We ran PBE+U on HfZrTi2O8 in I-4m2, no. 119 (at the lattice parameters of HfZrSi2O8) and found that its theoretical smallest direct gap is 4.119 eV. We ran PBE+D3(BJ) on TiAsCl in P3m1, no. 156 ((0001) biaxial strain, ε = +1%) and found that its theoretical smallest direct gap is 0.904 eV. When HfSSe in P2/m is calculated with HSE06@PBE, the theoretical smallest direct gap is 1.486 eV. When SnGe2Si3N8 in Pm, no. 6 ((001) biaxial strain, ε = +2.4%) is calculated with HSE06@PBE, the theoretical smallest direct gap is 3.957 eV. When ReSSe in P-1, no. 2 ((001) in-plane biaxial strain of +2%, no out-of-plane cell relaxation) is calculated with GLLB-SC, the theoretical smallest direct gap is 1.533 eV. In the lab, unstrained ReSSe (alloy, P-1) shows an optical gap of 1.39 eV (exciton peak in optical absorption). When K2TaNbO6 in P4/mmm is calculated with RPBE, the theoretical smallest direct gap is 1.818 eV. We ran PBE on NaAl2NbO6 in P4mm, no. 99 and found that its theoretical smallest direct gap is 0.525 eV. When CdHg2Zn5Se8 in Pm, no. 6 (at the lattice parameters of CdHg2Zn5S8) is calculated with PBE0@PBE, the theoretical smallest direct gap is 2.451 eV. When GeBi2Sb2Se7 in P3m1, no. 156 ((0001) in-plane biaxial strain of +1%, no out-of-plane cell relaxation) is calculated with rVV10 (remark: doubtful: the gap is so narrow that the bands may be crossed or inverted), the theoretical smallest direct gap is 0.108 eV. We ran PBEsol0 on SnCSi2O8 in C2, no. 5 ((001) biaxial strain, ε = -2.25%) and found that its theoretical smallest direct gap is 5.414 eV. We ran PBE on Ge11Si in Cm, no. 8 ((010) biaxial strain, ε = -1%) (remark: doubtful: the gap is so narrow that the bands may be crossed or inverted) and found that its theoretical smallest direct gap is 0.128 eV. When a nanosheet of ordered Cd0.5Mg0.5Br2 is calculated with HSE06, the theoretical smallest direct gap is 4.689 eV. When CaCdZn6S8 in P-42m, no. 111 is calculated with LDA, the theoretical smallest direct gap is 1.854 eV. We ran PBE on Li2MgI4 in P-42m, no. 111 and found that its theoretical smallest direct gap is 3.636 eV. We ran HSE06 on wurtzite ZnS in P63mc (started as wurtzite) and found that its theoretical smallest direct gap is 3.300 eV. Experiment gives it a band gap of 3.91 eV (2H, 2 K, gap at Gamma). When a nanosheet of ordered Sn0.5Ge0.5S is calculated with HSE06@PBE, the theoretical smallest direct gap is 1.953 eV. We ran PBE0 on Mg5ZnO6 in C2/m, no. 12 ((001) biaxial strain, ε = -3%) and found that its theoretical smallest direct gap is 6.428 eV. We ran MS2 on wurtzite GaP in P63mc and found that its theoretical smallest direct gap is 1.778 eV. In the lab, GaP (wurtzite, P63mc) shows a band gap of 2.13 eV (nanostructure, 4 K). We ran PBE on gallium vanadate in Cmmm, no. 65 (external pressure of 10 GPa) and found that its theoretical smallest direct gap is 0.359 eV. We ran LDA on tin disulfide in I-42d, no. 122 ((001) biaxial strain, ε = +2.4%) and found that its theoretical smallest direct gap is 1.711 eV. In experiments on unstrained SnS2 (CdI2 type (C6), P-3m1), the smallest direct gap is 2.88 eV (direct transition, optical absorption). We ran PBE+D3(BJ) on AlOF in Pmmn and found that its theoretical smallest direct gap is 5.587 eV. When Ba2ScNbO6 in P4/mmm (on the lattice of Sr2ScNbO6) is calculated with r²SCAN, the theoretical smallest direct gap is 0.946 eV. We ran GW (G0W0@PBE) on TiSiO4 in F-43m and found that its theoretical smallest direct gap is 7.160 eV. We ran PBEsol on AsTaO4 in Cmmm (on the lattice of SbTaO4) and found that its theoretical smallest direct gap is 1.523 eV.